Calculations on AuAgCl₆ in #149 (+2.25% shear, axes [0001] and [1-100]) with MACE-MPA-0 (machine-learned potential) (remark: without LO-TO splitting) yield a highest Γ-point phonon frequency of 276 1/cm.
Calculations on half-Heusler LiCaP with PBEsol yield a V/N of 22 Å³/atom.
With HSE06, we obtain for Lu₂TaNbO₈ in #82 a calculated bandgap energy of 5.4 eV.
Calculations on CaMgAgAlS₄ in #82 with TPSSh (remark: doubtful: it includes the strain energy of another functional's geometry) yield a mixing enthalpy with respect to I-42m Mg₂AgAlS₄ and I-42m Ca₂AgAlS₄ of -4.124 meV per atom.
Calculations on SrPt₂Zn₃ in #191 with SevenNet-l3i5 (machine-learned potential) yield a V/N of 19 Å³/atom.
Calculations on LuScGe₂O₇ in #5 (with the lattice vectors of LaScGe₂O₇) with SCAN yield a calculated minimum direct energy gap of 4.183 eV.
Calculations on In₂Ga₅AlP₈ in #156 with MS0 yield a hole conductivity effective mass (directional harmonic mean) of 0.362 m0.
Calculations on GeSi₆C in #111 with vdW-DF2 yield a calculated bandgap energy of 0.0 eV.
With PBEsol, we obtain for AgInSn2 in Pmm2 a formation energy from the elements of 0.0 eV atom⁻¹.
With HSE06+D3(BJ), we obtain for VClBr₃ in #31 (at 2 gigapascals) a maximum site-projected spin moment of 0.954 Bohr magnetons.
With PBEsol, we obtain for PbSi₅C₆ in #115 a formation energy from the elements of 0.1 eV atom⁻¹.
Experimentally, BaCl2 (Pnma) has a formation enthalpy of -858.5 kJ/mol (298 K, experimental value from the JANAF tables). Calculations on cubic BaCl2 in Fm-3m with LDA yield a formation energy from the elements of -3.0 eV atom⁻¹.
Calculations on Ca₃Tl₃SeS₂Cl₃ in #8 with r2SCAN+rVV10 yield a formation energy from the elements of -1.8 eV atom⁻¹.
With r2SCAN+SOC, we obtain for Mg2Zn2Se3Te in Cm a formation energy from the elements of -0.9 eV atom⁻¹.
Calculations on MgCd₃S₂Te₂ in #42 with HLE16 yield a calculated bandgap energy of 2.0 eV.
With PBEsol, we obtain for Zr₄C₃P in #221 a V/N of 14 Å³/atom.
Calculations on La₂YCu₃O₆ in #12 with N12 yield a ⟨ε∞⟩ of 4.604 and a polarization-averaged long-wavelength refractive index of 2.146.
Calculations on TiGeO₄ in #119 with DSH yield a calculated bandgap energy of 5.1 eV.
With r2SCAN, we obtain for Na₇TaO₆ in #146 a low-frequency dielectric constant of 11.
Calculations on weberite strontium pyroantimonate ((001) in-plane biaxial strain of -0.8%) with r2SCAN yield a strain energy Es of 1.779 meV per atom and a direction-averaged in-plane stress σip (positive for tension) of -2.646 GPa.
Calculations on MgIr2ZnGa2 in P-3m1 with PET-MAD-S 1.6 (machine-learned potential) yield a C44 of 53.07 GPa, a Poisson's ratio νH in the Hill approximation of 0.337, a polycrystalline longitudinal sound velocity of 4.266 km s⁻¹, a polycrystalline transverse sound velocity of 2.116 km s⁻¹ and a ΘD (elastic) of 291.2 K.
Calculations on ZnSiSb2 in Pna21 with optB88-vdW yield a hole conductivity effective mass (directional harmonic mean) of 0.097 m0.
Calculations on CaMg2Se3 in Immm with r2SCAN yield a V/N of 22 Å³/atom.
Calculations on NaLiGeF₆ in #149 with PBEsol yield a low-frequency dielectric constant of 5.
With r2SCAN, we obtain for Ca₂TiPtO₆ in #87 (remark: doubtful) a hole conductivity effective mass (directional harmonic mean) of 1.917 m0.
Calculations on Mg₃TaN₃ in #63 ((100) biaxial strain, ε∥ = +2%, ε⊥ = 0) with LDA (remark: doubtful: the gap is so narrow that the bands may be crossed or inverted) yield a calculated bandgap energy of 0.1 eV.
Calculations on Y₄SnN₂S in #187 with PET-MAD-S 1.6 (machine-learned potential) yield a lowest zone-center optical phonon frequency (negative if imaginary) of 58.29 1/cm.
Calculations on LaPtSn in #187 with rMS-RPBEl yield an electronic DOS in a window of about ±0.2 eV centered on the Fermi energy of 0.522 states/eV per atom and a mean carrier speed at the Fermi energy of 4.448 10⁵ m/s.
Calculations on ZrMo₂N₃ in #123 with r2SCAN+rVV10 yield a V/N of 11 Å³/atom.
Calculations on In₂BP₂Sb in #156 with PBEsol+D3(BJ) yield a V/N of 22 Å³/atom.
Calculations on SrCd5 in P6/mmm with PBEsol yield a V/N of 25 Å³/atom.
In the lab, BP (zincblende, F-43m) shows a band gap of 2.1 eV (300 K). Calculations on wurtzite boron monophosphide with optB88-vdW yield a calculated bandgap energy of 1.3 eV.